Simulation summary

Crystal  Space group  Case  lab value  Theory  Remark  Result
EuLi2GeS4  I-42m  -  band gap = 2.54 eV (tetragonal)  HSE06  -  computed E_gap 1.66 eV
Sn2AgPdCa  I-4m2  -  -  r²SCAN  -  computed E_gap 0.00 eV
MoPd5  P-62m  -  -  PBEsol  -  bulk modulus K 230 GPa
Ga2Mg3O6  R3m  using the Mg3In2O6 cell parameters  -  LMBJ  -  computed direct band gap 3.885 eV
CdMgSi2As4  I-4  -  -  HSE06  -  cell volume per atom 23.6 Å^3/atom
Li5SbO5  C2/m  using the Li5BiO5 cell parameters  -  PBEsol  doubtful  harmonic mean of the directional hole effective masses 2.601 m0
cubic cesium hexabromohafnate  -  -  a = 10.91 Å (K2PtCl6 type)  r²SCAN  -  mass density 4.645 g cm⁻³; mean nearest-neighbor separation 2.899 Å; a-axis lattice constant 10.97 Å; average Hf-site bond length (6 nearest neighbors) 2.618 Å
Bi6AgCo  R-3  -  -  HSE06  -  frequency of the lowest Γ-point optical mode (negative values denote imaginary frequencies) 31.54 cm-1
MgTe  Fm-3m  +0.5% uniaxial strain along [001]  unstrained MgTe (P63mc): volume = 32.42 Å³/atom (diffraction)  r²SCAN  -  cell volume per atom 26.3 Å^3/atom
SnGe2SeTe2  I4/mmm  -  -  HSE06  -  computed E_gap 0.34 eV
Sn2Ni2Sr  I4/mmm  -  -  SevenNet-0 (machine-learned potential)  -  cell volume per atom 21.8 Å^3/atom
Ca2Ge4Se3S3  P2/m  -  -  PBEsol  -  E_f -0.82 eV per atom
Cd2PbSnBr4I4  P-1  +2.25% equibiaxial strain in (100), other strain components zero  -  r2SCAN+rVV10  -  harmonic mean of the directional hole effective masses 1.214 m0; strain energy per atom 4.078 meV per atom; direction-averaged in-plane stress σip (positive for tension) 0.760 GPa
ordered Ta0.2Nb0.8Mo  P4/mmm  -  -  r²SCAN  -  E_f -0.14 eV per atom
TaS2H  R3m  -  -  optB88-vdW  -  harmonic mean of the directional hole effective masses 0.781 m0
MoV2Ti  Immm  using the TiV2Cr cell parameters  -  r2SCAN+rVV10  -  near-Fermi-level density of states (DOS, window half-width ≈ 0.2 eV) 1.226 states/eV per atom; average Fermi velocity 3.364 10⁵ m/s
D0a Ni3Nb  -  +2.25% [010]/[100] shear strain  -  r2SCAN+rVV10+SOC  -  near-Fermi-level density of states (DOS, window half-width ≈ 0.2 eV) 0.616 states/eV per atom
ZnCdMg4S6  P2/m  P = 4 GPa  -  PBEsol  -  computed direct band gap 1.711 eV
HfTiVSe6  Cm  -3% uniaxial strain along [010]  -  BEEF-vdW  -  near-Fermi-level density of states (DOS, window half-width ≈ 0.2 eV) 0.477 states/eV per atom; spin polarization around the Fermi energy 73.54 %; max. atomic spin moment ms 1.264 Bohr magnetons; strain energy per atom 6.675 meV per atom; uniaxial tensile stress (negative in compression) -2.873 GPa
Lu4CuIn3  P4/mmm  +0.8% biaxial strain in the (001) plane  -  PBEsol  doubtful  near-Fermi-level density of states (DOS, window half-width ≈ 0.2 eV) 0.682 states/eV per atom; strain energy per atom 0.669 meV per atom
ordered SnTe0.25S1.75  P3m1  biaxial ε∥ = +3%, (0001) plane  -  HISS  -  average electron effective mass 0.46 m0
AlV3  P6_3/mmc  -  AlV3 (A15, Pm-3n): band gap = 0 eV (a metal, no gap)  HSEsol  -  computed E_gap 0.00 eV
Sn3S2Se  C2/c  -  -  PBEsol  -  Hill-averaged shear modulus GH 30.39 GPa; VRH Young's modulus 77.67 GPa; Poisson's ratio (Hill) 0.278; speed of sound (longitudinal, polycrystalline) 4.189 km/s; S-wave velocity of the polycrystalline material 2.323 km/s; Debye temperature from elastic constants 265.1 K
In2B3AsSb4  R3m  -  -  PET-OMat-S (machine-learned potential)  -  bulk modulus K 63 GPa
AuPt4Mn5  P4/mmm  -  -  PET-OMat-S (machine-learned potential)  not the ground state  E_f -0.31 eV per atom
Al4IrCo5WTi  Pmmm  -  -  PBEsol  -  E_f -0.44 eV per atom
Ag2SiSeTe2  Cmc2_1  biaxial ε∥ = +1.6%, (100) plane  -  TPSS  -  computed E_gap 0.26 eV
Mn2FeGa  P4/mmm  -  -  MACE-MPA-0 (machine-learned potential)  -  frequency of the lowest Γ-point optical mode (negative values denote imaginary frequencies) 123.7 cm-1
ZnPb3Te4  R-3m  -  -  HSE06  -  computed direct band gap 0.974 eV
zirconium orthogermanate  P4/nbm  biaxial ε∥ = +2%, (001) plane  unstrained ZrGeO4 (I41/a): volume = 10.41 Å³/atom (diffraction)  rigid-ion Morse (force field)  -  cell volume per atom 10.7 Å^3/atom
TaCaNO2  P4/mmm  -  -  SevenNet-l3i5 (machine-learned potential)  -  Hill-averaged shear modulus GH 108.5 GPa; VRH Young's modulus 276.0 GPa; single-crystal elastic constant C11 422.8 GPa; single-crystal elastic constant C12 93.74 GPa; single-crystal elastic constant C13 88.75 GPa; single-crystal elastic constant C33 422.1 GPa
β′-MoO3  P21/c  at 4.5 GPa  MoO3 (P21/c) at ambient pressure: volume = 13.34 Å³/atom (diffraction)  PET-OMAD-S (machine-learned potential)  -  cell volume per atom 12.1 Å^3/atom